DFT results

Ni6Si2Ge [P-6, No. 174] (at 5 GPa) was studied in DFT-PBE, where its density of states within about 0.2 eV of the Fermi level equals 0.310 states/eV per atom.
Within r²SCAN+rVV10, V2Pb2Te5 [P-3m1, No. 164] is found to have a density of states within about 0.2 eV of the Fermi level of 0.581 states/eV per atom, a spin polarisation near the Fermi level of 86.08 % and a largest spin moment on one atom of 2.296 μB.
Within DFT (LDA), beta-cobalt is found to have a density of states within about 0.2 eV of the Fermi level of 1.201 states/eV per atom, a mean Fermi velocity of 3.594 10⁵ m/s, a spin polarisation near the Fermi level of -59.50 %, a shear modulus (Hill average) of 127.9 GPa, a Young's modulus (Hill average) of 331.1 GPa and an elastic constant C11 of 370.1 GPa. Measurements on it find a Young's modulus of 199.7 GPa (β (fcc), 298 K) and a C11 of 225 GPa (298 K). Measurements on Co (P63/mmc) find a shear modulus of 80 GPa (298 K).
Within vdW-DF-cx, TaNbW2 [P2/m] (-1% uniaxial strain along [100]) is found to have a density of states within about 0.2 eV of the Fermi level of 0.653 states/eV per atom.
HfN [F-43m] was studied in DFT-r2SCAN, where its density of states within about 0.2 eV of the Fermi level equals 0.292 states/eV per atom.
Within DFT (LDA), Hg3Os4Si3 [C2/m, No. 12] is found to have a density of states within about 0.2 eV of the Fermi level of 0.609 states/eV per atom.
Mo2PTe2 [R-3m, No. 166] was studied in DFT (LDA), where its density of states within about 0.2 eV of the Fermi level equals 1.079 states/eV per atom and its largest spin moment on one atom equals 0.000 μB.
Within PBE+SOC, PtZrGe2 [Pmn21, No. 31] (+3.6% biaxial strain in the (010) plane) is found to have a density of states within about 0.2 eV of the Fermi level of 0.426 states/eV per atom.
IrPdSi [Amm2, No. 38] was studied in revPBE, where its density of states within about 0.2 eV of the Fermi level equals 0.434 states/eV per atom.
Within DFT-PBE, Nb4CN3 [Pmm2, No. 25] (at 9 GPa) is found to have a density of states within about 0.2 eV of the Fermi level of 0.376 states/eV per atom.
HfNb2TaC4 [R3m] (on the lattice of HfNb2VC4) was studied in LAK, where its density of states within about 0.2 eV of the Fermi level equals 0.264 states/eV per atom.
hexagonal close-packed lead was studied in DFT-PBEsol, where its density of states within about 0.2 eV of the Fermi level equals 0.521 states/eV per atom.
RhRu9 [P-6m2, No. 187] (+2.4% biaxial strain in the (0001) plane) was studied in DFT-r2SCAN, where its density of states within about 0.2 eV of the Fermi level equals 0.879 states/eV per atom, its energy relative to the unstrained cell equals 29.49 meV/atom and its mean in-plane stress, positive in tension equals 14.18 GPa.
Within DFT-PBE, MnZn2Si [Fm-3m, No. 225] (at 12 GPa) (remark: doubtful) is found to have a density of states within about 0.2 eV of the Fermi level of 0.793 states/eV per atom and a mean Fermi velocity of 4.491 10⁵ m/s.
Within DFT (LDA), SnCu2Ag [Pmn21, No. 31] (+1% biaxial strain in the (001) plane, other dimensions held) is found to have a density of states within about 0.2 eV of the Fermi level of 0.291 states/eV per atom.
Ta2V3CN4 [Cm] (on the lattice of Ta2Nb3CN4) was studied in r²SCAN+rVV10, where its density of states within about 0.2 eV of the Fermi level equals 0.490 states/eV per atom.
fluorite-type Ga2Pt [Fm-3m, No. 225] (+1.6% biaxial strain in the (001) plane) was studied in DFT-r2SCAN, where its density of states within about 0.2 eV of the Fermi level equals 0.360 states/eV per atom, its mean Fermi velocity equals 11.12 10⁵ m/s, its energy relative to the unstrained cell equals 2.429 meV/atom and its mean in-plane stress, positive in tension equals 1.386 GPa.
InCa [Pm-3m, No. 221] (-1% uniaxial strain along [111]) was studied in DFT-PBE, where its density of states within about 0.2 eV of the Fermi level equals 0.497 states/eV per atom, its mean Fermi velocity equals 8.763 10⁵ m/s, its energy relative to the unstrained cell equals 0.735 meV/atom and its uniaxial stress, positive in tension equals -0.800 GPa.
Within DFT (LDA), a two-dimensional structure of molybdenum ditelluride (+6% uniaxial strain along a shortest lattice vector) (remark: doubtful) is found to have a density of states within about 0.2 eV of the Fermi level of 0.144 states/eV per atom.
ReNbS2Se2 [R3m, No. 160] (+3% biaxial strain in the (0001) plane, other dimensions held) was studied in DFT-PBE (remark: doubtful: the average over energy may be far from the value at the Fermi level itself, and can even change the other way), where its density of states within about 0.2 eV of the Fermi level equals 0.662 states/eV per atom.
A two-dimensional structure of V2S3Se was studied in AM05, where its density of states within about 0.2 eV of the Fermi level equals 0.673 states/eV per atom, its spin polarisation near the Fermi level equals -16.49 % and its largest spin moment on one atom equals 0.665 μB.
Cr [Im-3m] (at 6 GPa) was studied in DFT (LDA), where its density of states within about 0.2 eV of the Fermi level equals 0.678 states/eV per atom, its mean Fermi velocity equals 5.701 10⁵ m/s, its Drude plasma energy (mean over directions) equals 7.881 eV and its resistivity times mean free path, ρλ (mean over directions) equals 5.239 10⁻¹⁶ Ω m².
Al5NiCo4 [P4/m, No. 83] (-2.4% biaxial strain in the (001) plane) was studied in DFT-PBE, where its density of states within about 0.2 eV of the Fermi level equals 0.517 states/eV per atom, its spin polarisation near the Fermi level equals 23.09 %, its largest spin moment on one atom equals 0.262 μB, its energy relative to the unstrained cell equals 7.468 meV/atom and its mean in-plane stress, positive in tension equals -4.348 GPa.
Within DFT-PBE, TiNbCo4Al2 [P-4m2] (-1% biaxial strain in the (001) plane) (remark: doubtful: the average over energy may be far from the value at the Fermi level itself, and can even change the other way) is found to have a density of states within about 0.2 eV of the Fermi level of 0.901 states/eV per atom.
Within DFT-r2SCAN, AgMg6Sb [Amm2, No. 38] is found to have a density of states within about 0.2 eV of the Fermi level of 0.301 states/eV per atom.
Al3Ag [Pm-3m, No. 221] was studied in DFT-PBE, where its density of states within about 0.2 eV of the Fermi level equals 0.348 states/eV per atom, its mean Fermi velocity equals 12.94 10⁵ m/s and its energy relative to the P-1 structure equals 48.12 meV/atom.
ZnSn4Se5 [I4/mmm, No. 139] was studied in DFT-r2SCAN (remark: doubtful), where its density of states within about 0.2 eV of the Fermi level equals 0.052 states/eV per atom.
Within DFT-PBEsol, GaFe3Mn3Ge [P4mm, No. 99] (+2.25% biaxial strain in the (001) plane) is found to have a density of states within about 0.2 eV of the Fermi level of 0.807 states/eV per atom, a spin polarisation near the Fermi level of 25.37 % and a largest spin moment on one atom of 2.154 μB.
MoTiN2 [P63/mmc, No. 194] (+2% biaxial strain in the (0001) plane, other dimensions held) was studied in DFT (LDA), where its density of states within about 0.2 eV of the Fermi level equals 0.450 states/eV per atom, its energy relative to the unstrained cell equals 18.03 meV/atom and its mean in-plane stress, positive in tension equals 14.78 GPa.
Ni3Pd3InSn [Pmm2] was studied in LAK, where its density of states within about 0.2 eV of the Fermi level equals 0.538 states/eV per atom, its spin polarisation near the Fermi level equals -36.15 % and its largest spin moment on one atom equals 1.100 μB.
Within DFT-PBEsol, Ag2AuIn [Fm-3m] is found to have a density of states within about 0.2 eV of the Fermi level of 0.286 states/eV per atom and a mean Fermi velocity of 12.66 10⁵ m/s.
PtWSe4 [P2/m] was studied in rev-vdW-DF2, where its density of states within about 0.2 eV of the Fermi level equals 0.545 states/eV per atom.